Compound & Space group & measured & Method & Mean atomic volume [A^3/atom] \\
\hline
Pb$_7$Sn$_2$ & P$\bar{3}$1m, No. 162 & - & optB86b-vdW & 30.0 \\
MgTi$_2$O$_4$ & Cmcm, No. 63 & - & SevenNet-l3i5 (machine-learned potential) & 10.0 \\
MoCoSi & Pnma, No. 62 & - & hybrid DFT (HSE06) & 12.2 \\
MgSc$_3$In$_2$ & P$\bar{3}$m1, No. 164 & - & DFT-PBEsol & 21.7 \\
ordered Cd$_{0.5}$Zn$_{0.5}$S$_{0.75}$Te$_{0.25}$ & P3m1, No. 156 & - & DFT-PBEsol & 24.1 \\
CSi$_3$ & Pmmn, No. 59 & - & DFT-PBEsol & 14.7 \\
orthorhombic stannous selenide & Pnma, No. 62 & SnSe (Fm-3m): volume = 27.27 Å³/atom (diffraction) & r²SCAN+rVV10 & 27.3 \\
TaTiV$_3$W & R3m, No. 160 & - & DFT (r2SCAN) & 15.3 \\
CsLuTe$_2$ & R$\bar{3}$m, No. 166 & - & DFT-PBEsol & 36.6 \\
Bi$_5$As$_3$Te$_6$ & Pm, No. 6 & - & DFT-PBEsol & 30.7 \\
tricalcium divanadate & R$\bar{3}$m, No. 166 & - & hybrid DFT (HSE06) & 12.9 \\
Rh$_5$PtNi$_2$ & Cm, No. 8 & - & DFT (r2SCAN) & 13.4 \\